DFT results

DFT-r2SCAN predicts that cubic CdTm2S4 in Fd-3m has a V/N of 24.5 Å³/atom. DFT-r2SCAN gives AgCr2Se3Cl in Ima2 a V/N of 21.9 Å³/atom. When Na2TiF6 (P-3m1) is measured, the volume is 13.93 Å³/atom (diffraction). DFT-r2SCAN predicts that Na2TiF6 in P-31m has a V/N of 12.7 Å³/atom. r2SCAN+rVV10 gives RbCdSb in P4/nmm a V/N of 33.6 Å³/atom. r2SCAN+rVV10 predicts that hexagonal ZnHg3Te2Cl4 in P63mc has a V/N of 31.9 Å³/atom. DFT-PBE predicts that rhombohedral RuCl2F2 in R-3 has a V/N of 20.4 Å³/atom. r2SCAN+D4 predicts that triclinic PH2Cl2 in P1 (NM calculation) has a V/N of 19.3 Å³/atom. r2SCAN+U gives triclinic FeCoBi2O6 in P1 a V/N of 12.1 Å³/atom.